Calculated properties

In4P3As (space group Pmm2), Se substituting for As, 1 in 4 by TPSS (remark: doubtful: it includes the strain energy of another functional's geometry) → energy of substitution 0.13 eV
trigonal Co₅Pd₄Ni (space group P3m1, trigonal), Pt_Co defect (site 3 of 5), 20% Pt doping by PBEsol+SOC → DOS near EF (about ±0.4 eV) 1.135 states/eV per atom, M_tot per cell 9.583 μ_B, maximum spin magnetic moment on a single atom 1.974 μ_B, maximum magnitude of the site-projected orbital moment 0.110 μ_B
α-PbO2-type SnO₂ by DD-PBE0 → computed max. energy gap near EF 3.736 eV, computed energy gap between occupied and unoccupied states 3.736 eV; vs measured: SnO2 (Pbcn): band gap 3.74 eV (film, optical transmission)
tetragonal Lu₂BiO₂ (space group I4/mmm, tetragonal), (101)-oriented surface, film thickness 10.9 Å by HSE (remark: doubtful) → DOS near EF (about ±0.2 eV) 0.074 states/eV per atom
Sc2Mn2CoAl (space group C2/m) by mBEEF (remark: doubtful: it includes the strain energy of another functional's geometry) → enthalpy of formation -0.17 eV per atom
K2NiF4-type Ca2SiO4 (space group I4/mmm), Au substituting for Si, 1 in 5 by HSE → computed max. energy gap near EF 2.465 eV, computed energy gap between occupied and unoccupied states 2.028 eV, M_tot per cell 1 μ_B, maximum spin magnetic moment on a single atom 0.460 μ_B
orthorhombic Nb₁₁W (space group Immm, orthorhombic), V_Nb⁰ defect (site 5 of 5), 36-atom cell, Nb-rich growth conditions by r²SCAN → formation energy 3.19 eV
rhombohedral Sr₂AsAt (space group R3̄m, rhombohedral) by r²SCAN → compression modulus 28 GPa
trigonal Zr₆N₆Te₂S (space group P3̄1m, trigonal) by DFT-LDA (remark: doubtful: it includes the strain energy of another functional's geometry) → mixing enthalpy with respect to P3̄m1 Zr₂N₂Te and P3̄m1 Zr₂N₂S 41.99 meV per atom
monoclinic Ti₃Mo₂C₅ (space group C2/m, monoclinic) by PET-OMAD-S (machine-learned potential) → mean atomic volume 10.0 Å³ per atom
orthorhombic LaIr₂Al₃ (space group Cmcm, orthorhombic), Alᵢ⁰ defect, periodic cell with 24 atoms by r²SCAN → maximum atomic displacement in the host lattice 0.951 Å
trigonal CaY₃Pt₈ (space group P3m1, trigonal), V_Y⁰ defect (next to 12 Pt and 4 Y), 36-atom supercell, referenced to the pure elements by r2SCAN+rVV10+SOC (remark: doubtful: it includes the strain energy of another functional's geometry) → formation energy 2.80 eV
trigonal Ta₂MoSi₂C₅ (space group P3m1, trigonal), Ta_Mo⁰ defect, 40-atom supercell, referenced to the pure elements by AM05 (remark: doubtful: it includes the strain energy of another functional's geometry) → formation energy -0.90 eV
rhombohedral Sc₃Ti₅N₈ (space group R3̄m, rhombohedral) by GGA-PBEsol → elastic tensor component C33 506.8 GPa, elastic tensor component C44 206.0 GPa, VRH Poisson's ratio 0.207
triclinic SrAu₃Si₂ (space group P1̄, triclinic), Sn_Si defect (6-fold site), 1/8 substitution by r²SCAN → energy of substitution -0.23 eV
BaYPt2P2 (space group P-3m1) by HSE → computed Eg 0.00 eV
MgV₅Ru₆, (001)-oriented slab, film thickness ~13 Å, {110}-oriented with respect to the parent cubic axes, Fe in place of the outermost Ru by AM05 (remark: doubtful) → computed Eg 0.00 eV
monoclinic SnGe₄C (space group Cm, monoclinic), (010)-oriented surface, film thickness 3.8 Å by GGA-PBEsol → VBM depth below vacuum 4.72 eV
Nb4Mo5 (space group P-3m1), W substituting for Nb (next to 8 Mo and 6 Nb), 1 in 16 by optPBE-vdW → DOS near EF (about ±0.4 eV) 0.565 states/eV per atom
TaNbW2 (space group P4/mmm), (110) surface, 4.5 Å film by HSEsol+SOC (remark: doubtful: it includes the strain energy of another functional's geometry) → E_surf 3.36 J/m2
Co3Ag2Cu3 (space group Cm), neutral Co-on-Ag antisite (site 2 of 2), 24-atom cell, from the pure elements by PET-OMat-S (machine-learned potential) → formation energy -0.30 eV
orthorhombic Sr₂Cu₃InSn₄ (space group C222, orthorhombic), La_Sr defect, 1/6 substitution by r²SCAN → DOS near EF (about ±0.4 eV) 0.290 states/eV per atom
Ta4Cu3 (space group P6/mmm) by GGA-PBEsol → DOS near EF (about ±0.4 eV) 0.807 states/eV per atom, G_Hill 93.04 GPa, Young's modulus (Voigt–Reuss–Hill average) 242.3 GPa, elastic tensor component C11 337.7 GPa, elastic tensor component C12 159.7 GPa, elastic tensor component C13 109.1 GPa
cubic Sc₂IrCo (space group Fm3̄m, cubic) by PET-OMat-S (machine-learned potential) → mean atomic volume 16.1 Å³ per atom